We ran LDA on Hg4PbS5 (I4/mmm, #139) (at 1 GPa) and found that its calculated band gap is 0.0 eV.
When URuAl5 (P4/mmm) is calculated with r2SCAN (remark: not the ground state), the magnetic moment is 0.3 μB/atom.
When Sn2IrLi (Cmcm, #63) is calculated with SCAN (remark: doubtful: it includes the strain energy of another functional's geometry), the formation energy is -0.4 eV/atom.
We ran r2SCAN+rVV10 on InMnTiC (P63mc, #186) and found that its magnetic moment is 0.8 μB/atom.
When Al4Cu2NiRh (Imm2, #44) is calculated with HSE06 (remark: doubtful: it includes the strain energy of another functional's geometry), the energy relative to the Amm2 order is 7.055 meV/atom.
When Cr2VTa5 (I4/mmm, #139) (+4.5% biaxial strain in the (110) plane) is calculated with HSEsol, the density of states within about 0.2 eV of the Fermi level is 0.836 states/eV per atom, the energy relative to the unstrained cell is 62.88 meV/atom and the mean in-plane stress, positive in tension is 14.67 GPa.
We ran r2SCAN on MnCo2Al (P4/mmm) and found that its density is 7.290 g/cm³, its mean distance to the nearest neighbour is 2.443 Å, its lattice constant a is 5.672 Å and its lattice constant c is 5.658 Å.
We ran DD-r2SCANH on C18H14N2O2S2 (P21/c, #14) and found that its calculated band gap is 3.5 eV. In experiments on C18H14N2O2S2 (P21/c), the optical gap is 2.46 eV (diffuse reflectance).
We ran HSE06 on L12 SnPt3 (Pm-3m, #221) (-1% uniaxial strain along [111]) and found that its density of states within about 0.2 eV of the Fermi level is 0.218 states/eV per atom, its mean Fermi velocity is 3.880 10⁵ m/s, its energy relative to the unstrained cell is 1.240 meV/atom and its uniaxial stress, positive in tension is -2.452 GPa.
When Nb2WS4Se2 (P3m1, #156) is calculated with LDA, the density of states within about 0.2 eV of the Fermi level is 0.659 states/eV per atom.
We ran r2SCAN on C4H5N3O2 (P1, #1) (-2% uniaxial strain along [010]) (remark: doubtful) and found that its electron effective mass is 2.71 m_e.
When PbCoGdSi2 (Aem2, #39) is calculated with HISS (remark: doubtful: it includes the strain energy of another functional's geometry), the energy relative to the I4mm order is -55.15 meV/atom.